compound & symmetry & system & functional & remark & result & lab value \\
\hline
PtS2 & Pa-3 & (111) surface, 10.1 Å film & DFT-PBEsol & - & VBM depth below vacuum 5.93 eV & - \\
AlAg & No. 6 & zinc-for-aluminum substitution (Zn_Al) (site 2 of 4), substituted fraction x = 1/16 & DFT-PBEsol & - & DOS within ~0.4 eV of EF 0.296 states/eV per atom & - \\
ZnMgO2 & No. 156 & (11-20) surface plane, slab thickness = 8.2 Å & revPBE & - & VBM depth below vacuum 5.58 eV & - \\
ZrO2 & - & thin (100)-oriented layer, ~8 Å thick, outermost O replaced by Se & RPBE & - & VBM depth below vacuum 6.31 eV & - \\
Al4As3Sb & No. 8 & neutral vacancy on the aluminum sublattice (V_Al) (site 4 of 4), +1.2% biaxial strain in the (10-10) plane of the ordered structure, 32-atom supercell & DFT-PBE & doubtful & total spin moment per cell 0.154 μ_B; maximum atom-resolved spin moment 0.035 μ_B & - \\
wurtzite ZnSe & No. 186 & (10-10) surface plane, slab thickness = 10.4 Å & DFT-PBE & - & EA 3.84 eV & ZnSe (F-43m): electron affinity 4.09 eV (approximate value) \\
NiPtMo & No. 44 & (100) surface plane, slab thickness = 5.4 Å & DFT (r2SCAN) & - & vacuum work function 4.78 eV & - \\
rock-salt SrTe & Fm-3m & (110) surface, 7.0 Å film & HSEsol & - & EA 2.61 eV & SrTe (Fm-3m): electron affinity 2.4 eV (temperature dependence of conductivity and thermionic emission) \\